Compound; Space group; Functional; Remark; Result; measured
wurtzite cadmium selenide; P6_3mc; rVV10; -; calculated min. direct gap 0.24 eV; band gap 1.74 eV (300 K)
α-molybdenum disilicide; I4/mmm; DFT-r2SCAN; -; heat of formation -0.47 eV atom⁻¹; formation enthalpy -131.8 kJ/mol (tetragonal, 298 K)
Tl4CdI6; P4/mnc; SCAN; -; "a 9.256 Å; unit-cell parameter c 9.758 Å"; a = 9.231, c = 9.595 Å (293 K, diffraction)
rutile SnO2; P42/mnm; HSEsol; -; "effective isotropic shear modulus μ 104 GPa; Young's modulus of a randomly oriented polycrystal 269 GPa; isotropic Poisson ratio ν 0.300; elastic constant C11 273 GPa; elastic constant C12 189 GPa; elastic constant C13 166 GPa"; shear modulus 101.8 GPa (single crystal, average of measured elastic constants), Young's modulus 263 GPa (298 K), Poisson's ratio 0.291 (polycrystal, 293 K), C11 261.7 GPa (cassiterite (rutile structure), 298 K), C12 177.2 GPa (single crystal), C13 155.5 GPa (cassiterite (rutile structure), 298 K)
orthorhombic PrLuSe3; Cmcm; r²SCAN+D3; -; "a 4.017 Å; b-axis lattice constant 13.023 Å; unit-cell parameter c 9.919 Å"; a = 4.005, b = 12.996, c = 9.865 Å (single crystal, 193 K, single-crystal X-ray diffraction, on the paper's own axes)
orthorhombic LaAu; Pnma; DFT-HSE06; -; "a 7.694 Å; b-axis lattice constant 4.941 Å; unit-cell parameter c 5.856 Å"; a = 7.605 Å (single crystal, 295 K, single-crystal X-ray diffraction, on the paper's own axes)
orthorhombic Eu3Sb4S9; Pnma; DFT-PBE; -; volume per atom 24.9 Å3/atom; volume 24.77 Å³/atom (diffraction)
olivine Tm2ZnS4; -; DFT-r2SCAN; -; volume per atom 23.0 Å3/atom; volume 23.21 Å³/atom (diffraction)
monoclinic Li2In2SiSe6; Cc; optB86b-vdW; -; volume per atom 25.3 Å3/atom; volume 25.07 Å³/atom (296 K, diffraction)
zinc-blende InP; F-43m; DFT-r2SCAN; -; static dielectric constant 12.7; static permittivity 12.56 (300 K)
cubic indium sesquioxide; -; r²SCANh; of the electrons alone, at long wavelengths; "index of refraction 2.02; birefringence 0.000"; refractive index 2.043 (single crystal, at 800 nm)
perovskite samarium chromite; -; optB86b-vdW; -; volume per atom 11.2 Å3/atom; SmCrO3 (Pm-3m): volume 11.50 Å³/atom (diffraction)